Calculated properties

HSE06@PBE gives the (110) facet of zincblende AlAs (F-43m, #216) (d<sub>slab</sub> = 12.0 Å) an electron affinity χ of 4.03 eV. When AlAs (zincblende, F-43m) is measured, the electron affinity is 3.5 eV (298 K).

r2SCAN+rVV10 predicts that the (100) facet of TiHfO<sub>4</sub> (I-4m2, #119) (d<sub>slab</sub> = 7.8 Å) has a calculated band gap of 3.43 eV. Experimentally, TiHfO4 (orthorhombic, Pbcn) has an optical gap of 3.42 eV (film, annealed, indirect allowed transition, XPS Hf:Ti 0.38:0.62, optical absorption).

PBE predicts that a sheet of MoReS4 (C2/m) (2 layers) has an electron work function of 4.24 eV.

LDA predicts that SnSi5 (I-4m2) (remark: doubtful: the gap is so narrow that the bands may be inverted) has a harmonic mean of the directional hole effective masses of 0.177 m₀.

PBE predicts that the (010) facet of Al<sub>6</sub>P<sub>4</sub>SbAs (Cm, #8) (d<sub>slab</sub> = 11.9 Å) (remark: doubtful: it includes the strain energy of another functional's geometry) has a γ<sub>surf</sub> of 0.92 J/m².

r2SCAN gives the (110) surface of CsCl-type TlI (Pm-3m) (5.9 Å film) an ionisation energy of 5.77 eV. When TlI (Cmcm) is measured, the ionisation energy is 5.6 eV (p-type).

r2SCAN+rVV10 gives Ni<sub>2</sub>GeSi (Pmc2<sub>1</sub>, #26) an average volume per atom of 12.5 Å³/atom.

PBE+D3(BJ) predicts that Sb replacing Zr in SnTiZr<sub>2</sub>N<sub>4</sub>Cl<sub>4</sub> (Fmm2, #42) (1 of 6 replaced) has a calculated widest DOS gap near the Fermi level E<sub>F</sub> of 0.885 eV and a calculated E<sub>LUMO</sub> − E<sub>HOMO</sub> of 0.000 eV.

revPBE gives the (100) facet of rutile VO<sub>2</sub> (P4<sub>2</sub>/mnm, #136) (d<sub>slab</sub> = 11.3 Å) (remark: doubtful: it includes the strain energy of another functional's geometry) a γ<sub>surf</sub> of 0.21 J/m².

HSE06 predicts that cubic TiSrO<sub>3</sub> (Pm-3m, #221) has a calculated band gap of 3.25 eV. As measured, it has a band gap of 3.2 eV (powder, photoelectrochemical photocurrent spectrum).

WC predicts that L11 CuPt has an electronic density of states near the Fermi level (within about 0.2 eV) of 0.445 states/eV per atom and a mean Fermi speed of 7.213 10⁵ m/s.

r2SCAN+rVV10 predicts that MoSnSe<sub>4</sub> (P2<sub>1</sub>/m, #11) has an electronic density of states near the Fermi level (within about 0.4 eV) of 0.277 states/eV per atom.

PBE predicts that a neutral Hf-on-Ti antisite (site 2 of 2) in Ti<sub>2</sub>ZrHfO<sub>8</sub> (I-4, #82) (vs. pure elements, 24 atoms/cell) (remark: doubtful) has a ΔE<sub>f</sub> of -1.09 eV.

r2SCAN predicts that the neutral Os vacancy in rutile OsO<sub>2</sub> (24-atom supercell) has a mean radial displacement of the defect's first coordination shell (positive outward) of 0.233 Å and a maximum atomic displacement in the host lattice of 0.297 Å.

PBE+D3 predicts that Al<sub>2</sub>Zn<sub>3</sub>N<sub>4</sub> (C2/c, #15) (remark: doubtful: it includes the strain energy of another functional's geometry) has a formation energy of -0.51 eV per atom.

PBEsol predicts that TaSiC<sub>2</sub> (R3m, #160) has an electronic density of states near the Fermi level (within about 0.2 eV) of 0.387 states/eV per atom, a mean Fermi speed of 3.709 10⁵ m/s, a G<sub>VRH</sub> of 91.83 GPa, a Young's modulus (Voigt–Reuss–Hill average) of 240.4 GPa, a C<sub>11</sub> of 399.9 GPa and a C<sub>12</sub> of 124.4 GPa.

PBEsol gives the (100) facet of SnOsS (Pmn2<sub>1</sub>, #31) (d<sub>slab</sub> = 6.1 Å) an ionisation energy of 4.44 eV.

PBEsol gives C49-TiSi<sub>2</sub> a cell parameter a of 3.516 Å, a lattice parameter b of 13.35 Å, a unit cell dimension c of 3.556 Å, a crystal density of 4.140 g/cm3, a mean nearest-neighbour distance of 2.486 Å and a smallest interatomic separation of 2.394 Å. Measurements on TiSi2 (Cmcm) find a density of 3.85 g/cm³ (C49, X-ray). Measurements on TiSi2 (Cmcm) find a = 3.55, b = 13.49, c = 3.55 Å (film, X-ray diffraction, on the paper's own axes).

r2SCAN predicts that Na replacing Ca (5-fold site) in Mg<sub>4</sub>Ca<sub>2</sub>AsN<sub>3</sub> (P1, #1) (1 of 6 replaced) (remark: doubtful) has a total spin magnetic moment of the cell of 0.333 Bohr magnetons and a largest local spin magnetic moment μ<sub>spin</sub> of 0.063 Bohr magnetons.

PBE gives the (010) facet of Ta<sub>2</sub>O<sub>5</sub> (Cmmm, #65) (d<sub>slab</sub> = 19.5 Å) (remark: doubtful: it includes the strain energy of another functional's geometry) a γ<sub>surf</sub> of 0.61 J/m².

PBE predicts that Mg<sub>2</sub>SiGeO<sub>6</sub> (R3, #146) has a crystal density of 4.315 g/cm3, a mean nearest-neighbour distance of 1.869 Å, a cell parameter a of 4.977 Å, a unit cell dimension c of 13.20 Å, a mean bond length at the Ge site for 6-fold coordination of 1.950 Å and a mean bond length at the Si site for 6-fold coordination of 1.832 Å.

LDA gives Fe<sub>3</sub>Ge<sub>2</sub> (P-6m2, #187) an electronic density of states near the Fermi level (within about 0.2 eV) of 0.718 states/eV per atom, a spin polarization P close to the Fermi level of -32.36 % and a largest local spin magnetic moment μ<sub>spin</sub> of 2.256 Bohr magnetons.

PBE gives Na2Au3 (Immm) a calculated band gap of 0.00 eV.

PET-OMat-S (machine-learned potential) predicts that AlGaMnCr<sub>3</sub> (P4mm, #99) (remark: without LO-TO splitting) has a highest-frequency Γ mode without LO–TO splitting of 367 cm-1.

optB88-vdW gives a 2D sheet of alpha-SnO (P4/nmm, #129) (number of layers: 1) an ionisation energy of 5.29 eV. Measurements on SnO (P4/nmm) find an ionisation energy of 4.65 eV (film, p-type, measured in air, photoelectron spectroscopy in air).

HSE06@PBE predicts that the (10-11) facet of corundum-type In<sub>2</sub>S<sub>3</sub> (d<sub>slab</sub> = 11.0 Å) has an electron affinity χ of 5.21 eV.

r2SCAN gives the (11-20) facet of MgSiN<sub>2</sub> (R-3m, #166) (d<sub>slab</sub> = 4.2 Å) a calculated band gap of 0.86 eV. When bulk MgSiN2 (Pna21) is measured, the band gap is 5.6 eV (X-ray emission and absorption).

LAK gives the (001) facet of TlCl (Fm-3m, #225) (d<sub>slab</sub> = 16.3 Å) (remark: doubtful: it includes the strain energy of another functional's geometry) a γ<sub>surf</sub> of 0.14 J/m².

MACE-MPA-0 (machine-learned potential) predicts that beta-NaFeO2-type ZnGeN<sub>2</sub> has a formation energy of -0.25 eV per atom.

r2SCAN gives the (100) facet of BPS<sub>4</sub> (I-4, #82) (d<sub>slab</sub> = 5.3 Å) an electron affinity χ of 3.39 eV.

r2SCAN+rVV10 predicts that a 2D sheet of ScGeBiTe<sub>4</sub> (R3m, #160) (number of layers: 1) has a mean nearest-neighbour distance of 2.954 Å, a thickness between the outermost atoms of 10.68 Å and a cell parameter a of 4.244 Å.

LDA gives the (0001) surface of SiSn (R-3m) (13.7 Å film, hydrogen-capped) an electron affinity χ of 4.13 eV.